| crystal | space group | system | lab value | functional | remark | result |
|---|---|---|---|---|---|---|
| Ga4B3P7 | Cm | - | - | LDA | doubtful | hole mass (harmonic mean over directions) 0.264 m_e |
| ZrSeTe | - | sheet, -2% biaxial strain in its plane | - | PBE | - | density of states within about 0.2 eV of the Fermi level 0.290 states/eV per atom; energy relative to the unstrained cell 7.997 meV/atom; mean in-plane stress, positive in tension -1.175 N/m |
| perovskite thallium manganese fluoride | - | with the lattice vectors of KMnF3 | unstrained TlMnF3 (Pm-3m): ordered moment 4.9 μB (for Mn, neutron powder diffraction) | LDA | - | largest spin moment on one atom 4.883 μB |
| SnBiSbS4 | R3m | - | - | LDA | - | theoretical band gap 0.4 eV |
| 1T-PtSe2 | P-3m1 | - | - | PBE+D3(BJ) | - | resistivity times mean free path, ρλ (along c) 31.55 10⁻¹⁶ Ω m² |
| InHgAsS3 | Cc | +1.5% biaxial strain in the (001) plane | - | PBEsol | - | hole mass (harmonic mean over directions) 0.538 m_e |
| ordered Al0.5Ga0.5Sb0.25As0.75 | Pm | - | - | PBEsol | - | theoretical band gap 0.5 eV |
| ordered W0.75Mo0.25Te2 | Pm | - | - | PBE+D3(BJ) | - | lattice constant a 6.278 Å; lattice constant b 3.488 Å; lattice constant c 13.49 Å; density 9.379 g/cm³; mean distance to the nearest neighbour 2.743 Å; β of the conventional cell 91.90 ° |